1. (001) B20 CoGe surface, d_slab = 9.3 Å: DFT-PBEsol work function Φ 4.56 eV
2. Ga2NAs in P3m1, (11-20) surface, 5.4 Å film: DFT-PBEsol conduction band minimum below the vacuum level 4.54 eV
3. monoclinic Ga₂Al₃Sb₅ (gallium aluminum antimonide) in Cm, tin substitutional on antimony (site 1 of 5), 1 out of 15: DFT (r2SCAN) (remark: doubtful) substitutional energy 0.91 eV
4. cubic Pb₄Se₃S in Pm3̄m: DFT-PBE computed bandgap energy 0.45 eV
5. Sn2PbSiGe4 in Pm: PET-MAD-S 1.6 (machine-learned potential) cell volume per atom 27.8 Å³ per atom
6. (100) R-Nb₂O₅ surface in C2/m, d_slab = 12.9 Å: DFT-PBEsol computed bandgap energy 1.19 eV; vs measured: bulk Nb2O5 (amorphous): band gap = 3.4 eV
7. CoFe in Imma: DFT-PBEsol magnetic moment 2.16 μB/atom; vs measured: CoFe (phase not stated): saturation moment per atom = 2.4 μB (293 K)
8. (112̄0) trigonal Cd₂SSe surface in P3m1, d_slab = 6.4 Å: PBE+D3(BJ) ionization potential (IP) 5.94 eV
9. rhombohedral KYF₂I₂ in R3m, ultrathin sheet, 2-layer slab: hybrid DFT (HSE06) computed bandgap energy 0.00 eV
10. tetragonal SrF₂ (strontium fluoride) in I4/mmm, lanthanum substitutional on strontium, biaxial ε∥ = -2.25% on (001), doping level 1/8: DFT-PBEsol (remark: doubtful: the moment doesn't fit the electron count, so bands are partly filled on this k-mesh) total spin moment per cell 0.643 μB, largest atomic spin magnetic moment 0.120 μB
11. trigonal MgHg₂S₃ (magnesium mercury sulfide) in P3m1, (112̄0)-oriented surface, d_slab = 4.1 Å: DFT-PBEsol computed Eg (direct) 1.828 eV
12. Ti4NbReIr2 in R-3m, neutral Re vacancy, 32-atom cell: DFT (LDA) density of states within about 0.4 eV of the Fermi energy 0.743 states/eV per atom
13. (112̄0) trigonal Si₅C surface in P3m1, d_slab = 5.4 Å: DFT-PBEsol (remark: doubtful) work function Φ 4.82 eV
14. Sc3GaN4 in I4/mmm: DFT-PBE computed bandgap energy 0.59 eV
15. CdTe (cadmium telluride), (110)-oriented surface, d_slab = 9.3 Å: revPBE conduction band minimum below the vacuum level 3.59 eV; vs measured: CdTe (zinc blende, F-43m): electron affinity = 4.28 eV (300 K)
16. hexagonal BaPtSb (barium platinum antimonide) in P6̄m2, (112̄0)-oriented surface, d_slab = 6.9 Å: DFT-PBE avg. NN distance rNN 2.905 Å, extent of the slab's atomic coordinates along the surface normal 4.821 Å, shortest interatomic distance 2.594 Å
17. trigonal TaMoN₂ (tantalum molybdenum nitride) in P3̄m1, (101̄0)-oriented surface, d_slab = 7.4 Å: DFT-PBEsol density of states within about 0.2 eV of the Fermi energy 0.431 states/eV per atom
18. rhombohedral ScAl₂GaO₆ (scandium aluminum gallium oxide) in R3: SevenNet-0 (machine-learned potential) formation enthalpy -2.84 eV per atom
19. tetragonal Sc₂GaN₃ (scandium gallium nitride) in I4/mmm, (001)-oriented surface, d_slab = 13.2 Å: DFT (r2SCAN) conduction band minimum below the vacuum level 2.91 eV
20. monoclinic In₃Ga₂As₅ (indium gallium arsenide) in Cm: PET-OMAD-S (machine-learned potential) lowest q = 0 optical phonon frequency ν_opt (minus sign if imaginary) 46.75 cm^-1
21. Nb3AlCN3 in Pmm2, B substituting for C, 1 in 4: optB88-vdW density of states within about 0.4 eV of the Fermi energy 0.328 states/eV per atom
22. rhombohedral Y₂ScInN₄ (yttrium scandium indium nitride) in R3̄m, tin substitutional on scandium, 1 out of 4: DFT-PBEsol length of lattice vector a 3.357 Å, lattice parameter c 32.18 Å, mean dopant–neighbour distance over the 6 closest atoms 2.321 Å, relative change in volume per atom 0.176 %
23. Si7C in P-43m: Tersoff (force field) cell volume per atom 16.9 Å³ per atom
24. NbC in I4/mmm, Ta substituting for Nb, under -0.8% of biaxial strain in the (001) plane, 1 in 16: rev-vdW-DF2 density of states within about 0.4 eV of the Fermi energy 0.350 states/eV per atom
25. monoclinic Sn₂SSe₃ in Cm, ultrathin sheet, 1L: PBE+D3(BJ) mh* (harmonic average over directions) 0.400 m₀
26. SrPbO3 in Imma: DFT (r2SCAN) cell volume per atom 14.9 Å³ per atom; vs measured: SrPbO3 (Pnma): volume = 14.54 Å³/atom (diffraction)
27. CaMgH4 in P21/m: DFT-PBE formation enthalpy -0.35 eV per atom
28. rhombohedral Sb₂SeTe₂ in R3m, ultrathin sheet, 3-layer slab: PBE+D3(BJ) cleaving energy 0.52 J m⁻²
29. NaSrAs in P-62m, neutral Sr vacancy, 27-atom cell, from the pure elements: DFT-PBEsol formation enthalpy 3.79 eV
30. (100) β-tin-type InSb surface, d_slab = 17.9 Å: DFT-PBE DOS at EF 0.510 states/eV per atom
31. B20 NiSi in P2₁3, neutral nickel antisite on the silicon site, 32 atoms per supercell: DFT-PBE (remark: doubtful: the average over energy may be far from the value at the Fermi level itself, and can even change the other way) density of states within about 0.4 eV of the Fermi energy 0.364 states/eV per atom
32. trigonal HgZnSe₂ (mercury zinc selenide) in P3m1: DFT-PBEsol length of lattice vector a 4.144 Å, lattice parameter c 20.62 Å